Relaxed structures from a DFT study of Al on Te's site in TeO2 (P41212)

They can include metastable forms and reference structures, such as a clean host or a free molecule. Learned potentials proposed many of the starting structures, and made any amorphous part.

A periodic cell (AlO32Te15, charge -1), relaxed in r2SCAN with forces of up to 0.29 eV/Å left:
48
Lattice="-9.6885 0 0 0 -9.6885 0 -4.8443 -4.8443 7.7035" pbc="T T T"
Te -4.722 -9.56 0.015
Al -9.186 -9.188 0
Te -4.694 -4.693 0.001
O -7.953 -5.959 0.525
O -3.078 -6.047 0.503
O -3.124 -1.164 0.495
O -8.436 -1.086 0.5
O -4.139 -8.448 1.416
O -9.071 -3.603 1.429
O -4.108 -3.589 1.4
O -8.919 -8.309 1.476
Te -7.616 -2.171 1.801
Te -2.539 -7.157 1.931
Te -7.447 -7.139 1.935
Te -2.539 -2.245 1.925
O -6.196 -10.321 2.43
O -10.913 -5.549 2.436
O -6.034 -5.453 2.409
O -11.021 -10.308 2.47
O -3.744 -11.462 3.293
O -8.617 -11.439 3.332
O -3.654 -6.616 3.334
O -8.448 -6.529 3.423
Te -9.829 -9.802 3.848
Te -5.033 -9.876 3.851
Te -9.812 -4.967 3.851
Te -4.959 -4.984 3.857
O -11.372 -3.603 4.281
O -6.618 -8.587 4.411
O -11.46 -8.496 4.371
O -6.595 -3.772 4.372
O -5.465 -6.176 5.235
O -5.478 -11.038 5.274
O -10.298 -10.876 5.296
O -10.393 -6.067 5.267
Te -11.981 -12.291 5.77
Te -12.001 -7.381 5.774
Te -7.091 -7.382 5.78
Te -7.014 -12.459 5.904
O -13.149 -4.076 6.229
O -13.292 -8.982 6.288
O -8.435 -8.952 6.305
O -8.447 -4.227 6.274
O -5.928 -13.282 7.203
O -10.8 -12.795 7.179
O -6.011 -7.968 7.21
O -10.892 -7.922 7.202
Te -14.405 -9.565 7.689

A periodic cell (AlO32Te15, charge -3), relaxed in r2SCAN with forces of up to 0.22 eV/Å left:
48
Lattice="-9.6885 0 0 0 -9.6885 0 -4.8443 -4.8443 7.7035" pbc="T T T"
Te -4.739 -9.595 0.008
Te -9.58 -4.718 0.037
Al -9.419 -9.312 0.182
Te -4.668 -4.708 0.166
O -3.4 -1.343 0.383
O -3.054 -6.113 0.488
O -7.946 -5.898 0.583
O -8.159 -1.035 0.598
O -1.076 -10.147 1.017
O -4.078 -8.52 1.42
O -9.081 -3.551 1.427
O -8.987 -8.206 1.492
O -4.053 -3.694 1.565
Te -2.15 -1.829 1.8
Te -2.498 -7.187 1.928
Te -7.483 -2.209 1.867
Te -7.485 -7.158 1.953
O -6.105 -10.342 2.418
O -10.892 -5.559 2.441
O -6.031 -5.457 2.445
O -3.47 -11.023 3.169
O -3.632 -6.618 3.305
O -8.511 -11.542 3.404
O -8.44 -6.465 3.441
Te -4.942 -9.794 3.812
Te -10.022 -10.113 3.912
Te -9.836 -4.977 3.902
Te -4.96 -4.997 3.888
O -11.571 -8.594 4.417
O -11.471 -3.768 4.446
O -6.599 -3.783 4.411
O -6.711 -8.665 4.452
O -5.372 -11.069 5.143
O -5.492 -6.239 5.203
O -10.358 -6.179 5.256
O -10.275 -11.058 5.537
Te -7.043 -12.311 5.828
Te -7.177 -7.456 5.801
Te -12.024 -7.431 5.807
Te -12.106 -12.396 5.887
O -13.328 -9 6.321
O -8.523 -4.097 6.282
O -8.428 -8.959 6.435
O -13.315 -4.149 6.386
O -5.961 -12.926 7.194
O -6.018 -7.969 7.212
O -10.935 -7.942 7.253
O -10.989 -12.822 7.359

A periodic cell (AlO32Te15, charge -3), relaxed in r2SCAN with forces of up to 0.27 eV/Å left:
48
Lattice="-9.6885 0 0 0 -9.6885 0 -4.8443 -4.8443 7.7035" pbc="T T T"
Al -9.193 -9.262 0.025
Te -9.516 -4.798 0.056
O -3.024 -6.006 0.487
O -7.865 -5.927 0.544
O -8.523 -1.16 0.46
O -3.153 -1.199 0.48
O -4.063 -8.396 1.254
O -8.845 -8.291 1.447
O -4.113 -3.609 1.366
O -8.941 -3.563 1.464
Te -7.584 -2.111 1.798
Te -2.558 -7.208 1.887
Te -2.581 -2.246 1.927
O -6.306 -10.045 2.045
Te -7.396 -7.134 1.96
O -6.015 -5.351 2.445
O -11.038 -10.322 2.5
O -10.969 -5.523 2.506
O -3.825 -11.532 3.265
O -8.57 -11.334 3.328
O -3.693 -6.712 3.269
O -8.468 -6.473 3.37
Te -5.356 -9.992 3.748
Te -4.863 -4.977 3.849
Te -9.834 -9.783 3.864
Te -9.839 -4.937 3.887
O -6.806 -8.466 4.297
O -11.393 -3.573 4.322
O -11.501 -8.529 4.386
O -6.252 -3.639 4.456
O -5.437 -6.193 5.194
O -10.273 -10.849 5.313
O -10.428 -6.087 5.255
Te -12.041 -12.268 5.8
Te -12.085 -7.453 5.787
Te -7.096 -7.317 5.757
Te -6.62 -12.368 6.052
O -8.485 -4.195 6.148
O -4.999 -11.408 6.332
O -13.289 -9.03 6.318
O -8.481 -8.917 6.277
O -13.122 -4.104 6.26
O -6.027 -8.045 7.099
O -10.836 -12.742 7.197
O -10.938 -7.944 7.21
O -6.017 -13.678 7.315
Te -9.548 -14.377 7.586
Te -9.534 -9.566 7.678

A periodic cell (AlO64Te31, charge -3), relaxed in r2SCAN:
96
Lattice="0 9.6885 -7.7035 9.6885 0 -7.7035 -9.6885 0 -7.7035" pbc="T T T"
O 1.139 7.827 -19.685
Te -0.3 9.378 -19.266
Te 4.663 9.568 -19.25
O -1.657 6.052 -18.693
O 4.168 8.397 -17.854
O -0.588 8.438 -17.587
Te 2.554 7.103 -17.306
Te -2.211 7.165 -17.281
O -3.559 5.532 -16.814
O 1.209 5.545 -16.805
O 3.639 6.574 -15.856
O -1.203 6.565 -15.811
Te 0.163 4.949 -15.353
Te -4.691 5.001 -15.426
Te 4.955 4.953 -15.298
Al 0.164 0.383 -15.226
O 6.159 8.287 -15.027
O -3.104 3.659 -14.911
O 1.767 3.739 -14.87
O -3.048 8.54 -14.896
O 1.728 8.517 -14.845
O -8.225 8.687 -14.781
O 8.474 9.233 -14.48
O -4.155 6.126 -14.021
O 0.679 6.099 -13.95
O 0.612 1.482 -13.906
O 5.568 5.94 -13.878
Te 7.463 7.871 -13.652
Te -2.524 2.538 -13.51
Te 2.147 2.504 -13.458
Te -2.555 7.408 -13.475
Te 2.308 7.395 -13.453
Te -7.54 7.502 -13.537
O -6.122 4.171 -12.98
O -1.233 4.161 -12.99
O 3.612 4.21 -12.983
O 3.631 8.994 -13.017
O -1.248 8.98 -12.933
O -6.198 9.073 -12.936
O 6.25 8.423 -12.227
O -3.659 3.078 -12.119
O 6.007 3.11 -12.077
O -3.728 7.965 -12.11
O 1.214 3.243 -11.98
O 1.212 7.939 -12.022
Te 4.75 4.75 -11.632
Te 4.728 9.613 -11.607
Te -5.015 4.637 -11.503
Te -0.162 4.72 -11.537
Te 9.551 4.697 -11.535
Te -0.178 9.511 -11.463
O 3.066 6.011 -11.062
O -1.853 1.111 -11.029
O 3.137 1.19 -10.962
O -1.863 5.934 -11.028
O -6.594 5.952 -10.983
O 4.299 8.333 -10.267
O -5.533 3.442 -10.206
O 4.185 3.641 -10.179
O -0.703 3.568 -10.149
O 9.021 3.565 -10.136
O -0.735 8.328 -10.137
Te 2.608 7.188 -9.683
Te -7.356 2.032 -9.566
Te 7.417 2.224 -9.562
Te -2.321 2.271 -9.63
Te 2.615 2.386 -9.599
Te -2.402 7.068 -9.619
O -3.63 0.697 -9.081
O 6.071 0.659 -9.142
O -3.65 5.506 -9.079
O 1.227 5.602 -9.107
O -8.578 0.64 -9.047
O 1.389 0.749 -8.963
O -6.12 1.582 -8.176
O -1.167 1.739 -8.238
O 8.54 1.675 -8.209
O 3.76 1.951 -8.178
O -1.263 6.543 -8.209
O 3.689 6.627 -8.248
Te -4.737 0.126 -7.674
Te 4.932 0.124 -7.725
Te 0.175 0.175 -7.676
Te 0.095 5.017 -7.723
O -3.086 3.602 -7.225
O 1.713 3.73 -7.159
O -4.199 1.243 -6.266
O 5.609 1.171 -6.304
O 0.577 6.142 -6.296
O 0.648 1.311 -6.235
Te -2.545 2.554 -5.767
Te 2.273 2.587 -5.767
O -1.269 4.145 -5.248
O 1.165 3.1 -4.334
O 2.907 0.971 -3.303
O -1.764 1.127 -3.325

A periodic cell (AlO64Te31, charge -1), relaxed in r2SCAN:
96
Lattice="0 9.6885 -7.7035 9.6885 0 -7.7035 -9.6885 0 -7.7035" pbc="T T T"
O -1.367 9.082 -20.684
O 1.015 7.925 -19.774
Te -0.218 9.572 -19.283
Te 4.593 9.561 -19.343
O -1.696 5.943 -18.677
O 4.088 8.415 -17.926
O -0.759 8.476 -17.848
Te 2.54 7.118 -17.37
Te -2.281 7.101 -17.316
O -3.576 5.494 -16.802
O 1.243 5.511 -16.818
O 3.682 6.596 -15.96
O -1.152 6.608 -15.893
Te -4.713 4.974 -15.407
Te 0.159 4.973 -15.382
O -3.092 3.665 -14.882
O 1.751 3.736 -14.878
O -3.081 8.533 -14.922
O 1.743 8.519 -14.89
O 6.536 8.506 -14.909
O -8.532 8.57 -14.891
O -4.193 6.109 -14.01
O 0.672 6.118 -13.973
O 5.537 6.118 -14.006
O 0.731 1.404 -13.949
Te -7.68 7.502 -13.607
Te 2.214 2.54 -13.469
Te -2.563 2.557 -13.452
Te -2.588 7.407 -13.497
Te 2.3 7.38 -13.499
Te 7.124 7.421 -13.488
O -6.122 4.141 -12.961
O -1.24 4.134 -12.958
O 3.648 4.245 -12.993
O -1.215 8.931 -12.965
O 3.603 8.998 -12.996
O -6.258 9.084 -13.041
O -3.685 3.107 -12.061
O 5.992 7.889 -12.054
O -3.748 7.992 -12.137
O 5.989 3.043 -12.022
O 1.214 3.195 -11.992
O 1.22 7.911 -12.048
Te -4.999 4.736 -11.551
Te 4.736 4.69 -11.56
Te 4.713 9.547 -11.572
Te -0.142 4.714 -11.54
Te -0.117 9.47 -11.531
O -6.492 1.217 -11.118
O -1.776 1.223 -11.063
O 3.025 1.17 -11.059
O -6.643 5.992 -11.088
O -1.798 5.995 -11.057
O 3.109 6.006 -11.05
O 4.134 8.452 -10.151
O 9.084 3.434 -10.067
O -0.692 3.607 -10.114
O 4.14 3.57 -10.147
O -5.444 3.651 -10.116
O -0.607 8.325 -10.129
Te 2.558 7.126 -9.657
Te -7.147 2.215 -9.639
Te -2.308 2.301 -9.61
Te 2.553 2.3 -9.63
Te -2.267 7.125 -9.622
Te 7.503 2.01 -9.503
O 6.049 0.588 -9.15
O -8.281 0.73 -9.16
O -3.567 0.671 -9.137
O 1.257 0.664 -9.115
O -3.567 5.535 -9.103
O 1.247 5.508 -9.103
O 8.573 1.159 -8.219
O -1.166 1.745 -8.221
O 3.69 1.737 -8.232
O -5.948 1.753 -8.232
O -1.18 6.537 -8.201
O 3.669 6.598 -8.23
Te 0.136 0.136 -7.704
Te 4.946 0.104 -7.687
Te -4.714 0.158 -7.73
Al -9.224 0.464 -7.703
Te 0.104 4.945 -7.72
Te -4.703 4.984 -7.704
O -3.093 3.678 -7.151
O 1.736 3.687 -7.174
O -4.176 1.239 -6.291
O 5.509 1.244 -6.303
O 0.665 1.254 -6.291
O 0.588 6.046 -6.256
Te 2.3 2.552 -5.775
Te -2.571 2.539 -5.739
O -1.277 4.089 -5.182
O 1.167 3.024 -4.348
Te -0.128 4.594 -3.768
O -1.762 1.018 -3.337

A periodic cell (AlO64Te31, charge -3), relaxed in r2SCAN with forces of up to 0.11 eV/Å left:
96
Lattice="0 9.6885 -7.7035 9.6885 0 -7.7035 -9.6885 0 -7.7035" pbc="T T T"
O -1.368 9.075 -20.7
O 1.056 7.966 -19.772
Te -0.221 9.581 -19.309
Te 4.613 9.573 -19.28
O 4.04 8.414 -17.909
O -0.767 8.482 -17.879
Te -2.338 7.14 -17.366
Te 2.473 7.074 -17.365
O 1.274 5.421 -16.832
O -3.63 5.506 -16.829
O -0.076 2.947 -16.7
O -1.176 6.532 -16.049
O 3.638 6.598 -15.957
Te 0.202 4.839 -15.401
Te -4.729 4.994 -15.408
O -3.127 3.709 -14.859
O 1.838 3.759 -14.856
O 6.449 8.445 -14.942
O -3.07 8.541 -14.91
O 1.716 8.512 -14.925
O -8.325 8.57 -14.872
O 0.788 1.41 -13.981
O 5.562 6.03 -14.008
O -4.196 6.139 -14.02
O 0.751 6.121 -14.027
Te -7.6 7.46 -13.551
Te -2.621 2.535 -13.471
Te 2.284 7.333 -13.55
Te -2.57 7.421 -13.491
Te 7.089 7.408 -13.509
Te 2.257 2.545 -13.444
O 3.603 4.274 -12.971
O -6.207 9.085 -13.006
O 3.513 9.078 -12.979
O -6.173 4.139 -12.909
O -1.286 4.134 -12.917
O -1.225 8.976 -12.949
O -3.736 3.067 -12.069
O 6.012 3.166 -12.13
O 1.206 7.815 -12.088
O 5.912 7.926 -12.135
O -3.72 7.978 -12.111
O 1.199 3.184 -12.007
Te 4.728 4.729 -11.567
Te -0.035 9.467 -11.558
Te 4.677 9.571 -11.606
Te 9.265 4.513 -11.524
Te -5.015 4.739 -11.538
Te -0.167 4.73 -11.54
O 7.774 6.082 -11.151
O -1.788 1.219 -11.077
O -6.489 1.271 -11.105
O -6.623 6.011 -11.09
O 3.04 1.186 -11.044
O -1.807 6 -11.049
O 3.108 6.022 -11.033
O 4.14 3.575 -10.173
O -0.553 8.269 -10.2
O 4.122 8.471 -10.169
O -0.69 3.606 -10.121
O -5.437 3.694 -10.071
Te 2.537 7.145 -9.653
Te -7.202 2.195 -9.607
Te -2.324 2.307 -9.627
Te 2.551 2.336 -9.631
Te -2.243 7.196 -9.646
Te 7.953 2.037 -9.309
O -8.224 0.629 -9.171
O 5.986 0.625 -9.193
O -3.577 0.694 -9.12
O 1.243 0.67 -9.149
O 1.268 5.524 -9.127
O -3.604 5.615 -9.126
O -5.968 1.755 -8.198
O -1.177 1.751 -8.244
O 3.641 1.787 -8.209
O -1.187 6.585 -8.222
O 3.651 6.631 -8.216
O 8.545 0.662 -8.14
Te 4.941 0.122 -7.761
Te -4.73 4.984 -7.762
Te 0.131 0.115 -7.743
Te -4.722 0.174 -7.708
Al -9.142 0.386 -7.678
Te 0.109 4.98 -7.72
O -3.165 3.592 -7.328
O 1.696 3.713 -7.137
O -4.152 1.236 -6.281
O 0.645 1.242 -6.337
O 5.531 1.243 -6.327
O 0.623 6.147 -6.344
Te -2.542 2.631 -5.819
Te 2.223 2.554 -5.733
O -1.304 4.266 -5.569
O 1.031 2.946 -4.345
O -1.457 1.113 -3.25

A periodic cell (AlO32Te15, charge -1), relaxed in HSE06 with forces of up to 0.23 eV/Å left:
48
Lattice="-9.6885 0 0 0 -9.6885 0 -4.8443 -4.8443 7.7035" pbc="T T T"
Te -4.701 -9.544 0.015
Al -9.187 -9.189 0
Te -4.677 -4.677 -0.001
O -7.965 -5.954 0.532
O -3.088 -6.045 0.504
O -3.136 -1.165 0.496
O -8.449 -1.088 0.503
O -4.125 -8.445 1.411
O -9.061 -3.599 1.429
O -4.099 -3.588 1.395
O -8.914 -8.299 1.464
Te -7.639 -2.15 1.806
Te -7.458 -7.125 1.933
Te -2.558 -7.137 1.933
Te -2.557 -2.23 1.921
O -6.194 -10.335 2.434
O -10.91 -5.56 2.439
O -6.028 -5.456 2.405
O -11.024 -10.323 2.479
O -3.747 -11.45 3.288
O -8.618 -11.43 3.334
O -3.651 -6.601 3.334
O -8.453 -6.52 3.41
Te -5.048 -9.891 3.853
Te -9.846 -9.821 3.855
Te -9.826 -4.98 3.853
Te -4.978 -5.001 3.85
O -11.364 -3.608 4.294
O -6.607 -8.59 4.415
O -11.447 -8.494 4.37
O -6.586 -3.772 4.369
O -5.479 -6.179 5.226
O -5.491 -11.037 5.27
O -10.302 -10.872 5.299
O -10.405 -6.065 5.266
Te -11.97 -12.301 5.771
Te -11.981 -7.401 5.771
Te -7.074 -7.401 5.782
Te -6.993 -12.484 5.899
O -13.14 -4.071 6.242
O -13.29 -8.968 6.294
O -8.433 -8.942 6.308
O -8.442 -4.217 6.276
O -5.93 -13.295 7.2
O -10.797 -12.808 7.172
O -6.01 -7.98 7.209
O -10.89 -7.931 7.2
Te -14.39 -9.545 7.688

A periodic cell (AlO32Te15, charge -3), relaxed in HSE06 with forces of up to 0.27 eV/Å left:
48
Lattice="-9.6885 0 0 0 -9.6885 0 -4.8443 -4.8443 7.7035" pbc="T T T"
Te -4.719 -9.58 0.013
Te -9.562 -4.699 0.04
Al -9.426 -9.311 0.186
Te -4.653 -4.693 0.161
O -3.402 -1.337 0.391
O -3.068 -6.113 0.493
O -7.963 -5.901 0.582
O -8.165 -1.035 0.601
O -1.09 -10.157 1.021
O -4.063 -8.519 1.42
O -9.073 -3.547 1.427
O -8.992 -8.214 1.493
O -4.044 -3.7 1.556
Te -2.163 -1.813 1.795
Te -2.509 -7.168 1.929
Te -7.513 -7.143 1.947
Te -7.502 -2.187 1.871
O -6.099 -10.356 2.416
O -10.893 -5.569 2.444
O -6.029 -5.472 2.445
O -3.452 -10.998 3.16
O -3.631 -6.612 3.301
O -8.517 -11.53 3.399
O -8.448 -6.461 3.434
Te -4.956 -9.817 3.808
Te -10.022 -10.112 3.912
Te -9.856 -4.998 3.902
Te -4.972 -5.01 3.884
O -11.557 -8.594 4.421
O -6.587 -3.785 4.412
O -6.696 -8.666 4.453
O -11.461 -3.771 4.464
O -5.371 -11.073 5.137
O -5.504 -6.24 5.19
O -10.368 -6.175 5.261
O -10.297 -11.052 5.515
Te -7.025 -12.325 5.824
Te -7.159 -7.476 5.802
Te -12.006 -7.448 5.808
Te -12.098 -12.413 5.9
O -13.327 -8.988 6.324
O -8.516 -4.082 6.293
O -8.425 -8.949 6.436
O -13.317 -4.143 6.399
O -5.96 -12.923 7.189
O -6.016 -7.982 7.21
O -10.935 -7.951 7.251
O -10.985 -12.833 7.357

A periodic cell (AlO32Te15, charge -2, net moment 1 μB), relaxed in HSE06 with forces of up to 0.11 eV/Å left:
48
Lattice="-9.6885 0 0 0 -9.6885 0 -4.8443 -4.8443 7.7035" pbc="T T T"
Te -9.561 -4.681 0.031
Te -4.662 -4.676 0.141
O -3.388 -1.334 0.21
Al -9.475 -9.36 0.276
O -3.091 -6.076 0.512
O -8.018 -5.938 0.56
O -8.158 -1.03 0.627
O -1.085 -10.238 1.205
O -4.082 -8.508 1.385
O -9.082 -3.545 1.432
O -4.019 -3.619 1.498
O -9.023 -8.249 1.577
Te -2.288 -1.969 1.599
Te -2.527 -7.173 1.921
Te -7.506 -2.187 1.9
Te -7.539 -7.145 1.95
O -6.017 -10.415 2.395
O -6.001 -5.464 2.41
O -10.914 -5.575 2.462
O -3.267 -10.932 3.07
O -3.64 -6.639 3.314
O -8.502 -11.449 3.43
O -8.443 -6.438 3.436
Te -4.898 -9.863 3.798
Te -9.881 -4.972 3.907
Te -4.975 -5.044 3.88
Te -9.882 -9.934 4.006
O -6.656 -8.748 4.448
O -6.607 -3.858 4.443
O -11.436 -8.531 4.471
O -11.516 -3.805 4.492
O -5.268 -11.182 5.072
O -5.491 -6.293 5.175
O -10.343 -6.138 5.3
O -10.309 -10.977 5.451
Te -7.148 -7.481 5.728
Te -7.013 -12.373 5.84
Te -11.98 -7.397 5.844
Te -12.183 -12.461 5.913
O -13.322 -8.948 6.327
O -8.568 -4.016 6.259
O -8.454 -8.955 6.39
O -13.364 -4.156 6.464
O -6.012 -13.012 7.245
O -6.067 -7.95 7.207
O -10.994 -12.8 7.334
O -10.929 -7.919 7.294
Te -9.614 -14.373 7.677

A periodic cell (AlO32Te15, charge -1), relaxed in DD-RSH-CAM with forces of up to 0.18 eV/Å left:
48
Lattice="-9.6885 0 0 0 -9.6885 0 -4.8443 -4.8443 7.7035" pbc="T T T"
Te -4.678 -9.523 0.017
Al -9.176 -9.176 0.001
Te -4.662 -4.662 0
O -3.108 -5.997 0.547
O -8.487 -1.053 0.537
O -3.151 -1.144 0.532
O -7.964 -5.894 0.564
O -4.102 -8.414 1.377
O -8.914 -8.236 1.423
O -9.075 -3.56 1.399
O -4.108 -3.562 1.37
Te -7.674 -2.13 1.794
Te -7.493 -7.085 1.922
Te -2.568 -7.103 1.93
Te -2.594 -2.22 1.929
O -6.033 -5.457 2.438
O -6.23 -10.353 2.464
O -11.075 -10.346 2.518
O -10.932 -5.559 2.466
O -8.657 -11.415 3.292
O -3.783 -11.449 3.266
O -3.659 -6.589 3.314
O -8.482 -6.505 3.378
Te -9.875 -9.83 3.84
Te -5.081 -9.925 3.852
Te -9.843 -4.998 3.853
Te -4.986 -5.03 3.864
O -11.349 -3.637 4.326
O -6.605 -8.626 4.438
O -11.433 -8.502 4.391
O -6.571 -3.812 4.412
O -5.508 -11.074 5.24
O -5.502 -6.23 5.186
O -10.404 -6.087 5.239
O -10.302 -10.876 5.265
Te -11.929 -12.336 5.782
Te -11.948 -7.412 5.774
Te -7.065 -7.437 5.774
Te -6.974 -12.518 5.911
O -8.407 -8.952 6.333
O -13.259 -8.945 6.328
O -8.404 -4.23 6.306
O -13.079 -4.07 6.282
O -10.737 -12.806 7.139
O -5.896 -13.331 7.167
O -10.842 -7.951 7.157
O -5.989 -7.995 7.171
Te -14.368 -9.521 7.688

A periodic cell (AlO32Te15, charge -3), relaxed in DD-RSH-CAM with forces of up to 0.14 eV/Å left:
48
Lattice="-9.6885 0 0 0 -9.6885 0 -4.8443 -4.8443 7.7035" pbc="T T T"
Te -4.692 -9.554 0.007
Te -9.548 -4.674 0.037
Al -9.432 -9.289 0.207
Te -4.64 -4.691 0.161
O -3.384 -1.287 0.403
O -3.082 -6.095 0.529
O -7.987 -5.875 0.621
O -8.189 -1.005 0.652
O -1.095 -10.114 0.996
O -4.064 -8.496 1.396
O -9.071 -3.524 1.399
O -9.007 -8.178 1.485
O -4.069 -3.69 1.537
Te -2.153 -1.752 1.783
Te -2.534 -7.151 1.937
Te -7.52 -2.171 1.876
Te -7.551 -7.124 1.953
O -6.11 -10.38 2.439
O -10.934 -5.58 2.483
O -6.047 -5.487 2.465
O -3.443 -10.922 3.104
O -3.658 -6.615 3.288
O -8.531 -11.524 3.38
O -8.485 -6.447 3.411
Te -4.97 -9.831 3.801
Te -10.02 -10.111 3.915
Te -9.887 -5.019 3.908
Te -4.997 -5.046 3.884
O -11.541 -8.612 4.441
O -6.574 -3.821 4.443
O -6.691 -8.699 4.478
O -11.459 -3.821 4.506
O -5.363 -11.114 5.079
O -5.533 -6.273 5.16
O -10.374 -6.207 5.238
O -10.317 -11.074 5.474
Te -7.001 -12.35 5.819
Te -11.976 -7.478 5.812
Te -7.149 -7.512 5.798
Te -12.097 -12.457 5.905
O -8.482 -4.06 6.321
O -13.294 -8.982 6.359
O -13.293 -4.149 6.444
O -8.386 -8.96 6.472
O -5.93 -12.921 7.162
O -10.889 -7.98 7.214
O -5.986 -7.984 7.172
O -10.956 -12.834 7.321

A periodic cell (AlO32Te15, charge -2, net moment 1 μB), relaxed in DD-RSH-CAM with forces of up to 0.12 eV/Å left:
48
Lattice="-9.6885 0 0 0 -9.6885 0 -4.8443 -4.8443 7.7035" pbc="T T T"
Te -9.542 -4.65 0.029
Te -4.639 -4.657 0.146
O -3.368 -1.283 0.216
Al -9.483 -9.346 0.292
O -3.099 -6.057 0.54
O -8.032 -5.903 0.593
O -8.185 -1.004 0.663
O -1.086 -10.216 1.211
O -4.077 -8.485 1.358
O -9.078 -3.519 1.41
O -9.032 -8.21 1.546
O -4.017 -3.6 1.476
Te -2.294 -1.916 1.592
Te -7.575 -7.12 1.946
Te -2.554 -7.149 1.926
Te -7.529 -2.163 1.902
O -6.035 -10.425 2.417
O -6.021 -5.475 2.43
O -10.949 -5.587 2.493
O -3.292 -10.903 3.024
O -3.668 -6.635 3.294
O -8.516 -11.434 3.407
O -8.479 -6.423 3.408
Te -4.922 -9.886 3.8
Te -4.996 -5.075 3.879
Te -9.908 -4.998 3.906
Te -9.878 -9.931 4.018
O -6.636 -8.785 4.481
O -11.425 -8.55 4.497
O -6.595 -3.894 4.471
O -11.511 -3.849 4.532
O -5.273 -11.216 5.035
O -5.519 -6.328 5.137
O -10.347 -6.167 5.272
O -10.305 -10.985 5.427
Te -7.125 -7.52 5.727
Te -6.996 -12.412 5.839
Te -11.95 -7.418 5.846
Te -12.178 -12.501 5.919
O -8.546 -4.006 6.278
O -8.418 -8.959 6.423
O -13.29 -8.935 6.36
O -13.347 -4.156 6.505
O -6.001 -13.052 7.219
O -6.032 -7.95 7.178
O -10.971 -12.815 7.3
O -10.886 -7.93 7.262
Te -9.592 -14.349 7.673
